DFT results

| compound | space group | system | method | remark | result | observed |
|---|---|---|---|---|---|---|
| monoclinic I6 Lu1 Sb1 | No. 5 | - | r2SCAN | doubtful: it includes the strain energy of another functional's geometry | E_f -1.17 eV per atom | - |
| monoclinic Al2 Ba2 Ga2 S1 Se7 | No. 8 | - | rev-vdW-DF2 | - | average volume per atom 29.1 A^3/atom | - |
| monoclinic Br1 C1 I1 N2 Sr2 | No. 8 | - | PBEsol | - | polycrystalline transverse sound velocity 1.721 km/s; Debye temperature from elastic constants 197.0 K | - |
| cubic ordered GaSb0.25As0.75 | No. 215 | - | PBEsol | - | lowest ω_opt(Γ) (< 0 if imaginary) 67.62 cm^-1; average lattice thermal conductivity at 300 K 23.21 W/(m K); average lattice thermal conductivity of the isotopically pure crystal at 300 K 23.64 W/(m K) | - |
| tetragonal Ag2 Al1 Pd2 | No. 139 | +1.5% [100]/[001] shear strain | r2SCAN | - | mean nearest-neighbor separation 2.684 Å; minimum first-shell distance around Pd 2.563 Å; maximum first-shell bond length around palladium 3.082 Å | - |
| tetragonal Al1 In1 Ni2 Pt2 Ti2 | No. 115 | uniaxial [001] strain of -0.5% | PBEsol | - | average volume per atom 14.5 A^3/atom | - |
| tetragonal CoO (cobaltous oxide) | No. 131 | - | SevenNet-0 (machine-learned potential) | without LO-TO splitting | maximum zone-center phonon frequency (no LO-TO splitting) 254 cm^-1 | CoO (rocksalt, paramagnetic, Fm-3m): highest zone-centre phonon = 335.7 cm⁻¹ (single crystal, 295 K, infrared reflectivity) |
| Zr2AuC | P63/mmc | - | HSE06 | - | density of electronic states g(E) within roughly 0.2 eV on either side of the Fermi level 0.736 states/eV per atom | - |
| wurtzite aluminium antimonide | - | - | N12-SX | - | calculated minimum direct energy gap 1.715 eV | AlSb (F-43m): smallest direct gap = 2.22 eV |
| AlLaSn | P63/mmc | - | r2SCAN | - | E_f -0.67 eV per atom | - |
| tetragonal In1 Zn3 Zr4 | No. 123 | at the lattice parameters of Zr4Au3In | PBEsol | - | electrical resistivity at 300 K 31.5 uOhm cm | - |
| AgSnF6 | P-1 | +3% biaxial strain in the (001) plane, other dimensions held | PBEsol+D3(BJ) | - | density of electronic states g(E) within roughly 0.2 eV on either side of the Fermi level 0.620 states/eV per atom | - |
| rhombohedral Br6 Li2 Na1 P1 | No. 148 | - | r2SCAN+D3(BJ)-ATM | - | static k value 16.7 | - |
| orthorhombic Bi1 F1 S1 | No. 62 | - | HSE06+D3(BJ) | - | calculated band-gap energy 2.71 eV | - |
| monoclinic Al1 In3 N1 P3 | No. 8 | +3.6% [001]/[010] shear strain | r2SCAN | without LO-TO splitting | maximum zone-center phonon frequency (no LO-TO splitting) 494 cm^-1 | - |
| Ni5SiP | P4/mmm | - | r2SCAN+rVV10 | - | E_f -0.51 eV per atom | - |
| trigonal Ra1 Se3 Sr2 | No. 164 | (11-20) biaxial strain, ε = +2% | PBEsol | without LO-TO splitting | maximum zone-center phonon frequency (no LO-TO splitting) 173 cm^-1 | - |
| CsVS2 | C2/c | on the lattice of CsVSe2 | vdW-DF-cx | - | net magnetization 0.15 μ_B/atom | - |
| triclinic P3 Pb1 Sb1 Sn2 Zn1 | No. 1 | (100) biaxial strain, ε = +0.5% | HSE06 | - | calculated band-gap energy 0.45 eV | - |
| trigonal Mg7 O8 Sr1 | No. 156 | - | HSE06 | - | calculated band-gap energy 4.53 eV | - |
| rhombohedral Al5 Bi3 Ga2 P4 | No. 160 | - | r2SCAN+SOC | - | density of electronic states g(E) within roughly 0.4 eV on either side of the Fermi level 0.109 states/eV per atom | - |
| InGa3AlP5 | Imm2 | - | PBEsol | - | calculated minimum direct energy gap 1.289 eV | - |
| trigonal Au1 Cd1 La1 Sb2 | No. 156 | - | r2SCAN | - | lowest ω_opt(Γ) (< 0 if imaginary) 47.49 cm^-1 | - |
| xenotime-type lutetium(III) phosphate | - | uniaxial [001] strain of -3% | PET-OMat-S (machine-learned potential) | - | average lattice thermal conductivity at 300 K 13.11 W/(m K); κL (⊥ c, 300 K) 10.59 W/(m K); c-axis phonon thermal conductivity κph at T = 300 K 18.15 W/(m K); average lattice thermal conductivity of the isotopically pure crystal at 300 K 13.13 W/(m K) | unstrained LuPO4 (I41/amd): thermal conductivity = 11.97 W/(m K) (polycrystal, 98% dense, 293 K, from thermal diffusivity and specific heat) |
| Nb3VCN2 | Immm | - | vdW-DF2 | - | density of electronic states g(E) within roughly 0.2 eV on either side of the Fermi level 0.606 states/eV per atom | - |
| 1T-niobium(IV) selenide | No. 164 | uniaxial [1-100] strain of -0.75% | vdW-DF-cx | - | density of electronic states g(E) within roughly 0.2 eV on either side of the Fermi level 0.586 states/eV per atom; average vF 4.742 10⁵ m/s; ΔE vs. the undeformed cell 0.420 meV/atom; uniaxial stress σ (positive in tension) -0.941 GPa | - |
| TiMnRhSn | F-43m | - | r2SCAN+rVV10 | - | average volume per atom 14.6 A^3/atom | - |
| rhombohedral NaGaO2 (sodium metagallate) | No. 166 | - | rMGGAC | - | strong optical absorption onset E_onset at 10 μm⁻¹ 3.023 eV; spectral reflectance at 589 nm 11.75 %; refractive index at a wavelength of 589 nm 2.042; extinction coefficient at 589 nm 0.035; refractive index at a wavelength of 193 nm 1.765; extinction coefficient at 193 nm 0.405 | - |
| Cu2In | R3m | - | HSE06 | - | calculated band-gap energy 0.00 eV | - |
| trigonal Au1 In1 Pt3 Sn1 | No. 156 | - | PBEsol | - | density of electronic states g(E) within roughly 0.2 eV on either side of the Fermi level 0.414 states/eV per atom; directionally averaged bare plasma frequency 6.447 eV; basal-plane Drude plasma energy ħω_p 6.920 eV; c-axis Drude plasma frequency 5.379 eV; orientation-averaged ρλ product 9.936 10⁻¹⁶ Ω m²; product of resistivity and electron mean free path in the ab plane 9.044 10⁻¹⁶ Ω m² | - |
| chalcopyrite AgInSe2 | I-42d | - | WC | without LO-TO splitting | maximum zone-center phonon frequency (no LO-TO splitting) 207 cm^-1 | highest zone-centre phonon = 219 cm⁻¹ (single crystal, polarised far-infrared reflectivity at room temperature) |
| rhombohedral Al2 Ca1 P2 | No. 166 | - | r2SCAN | - | E_f -0.88 eV per atom | - |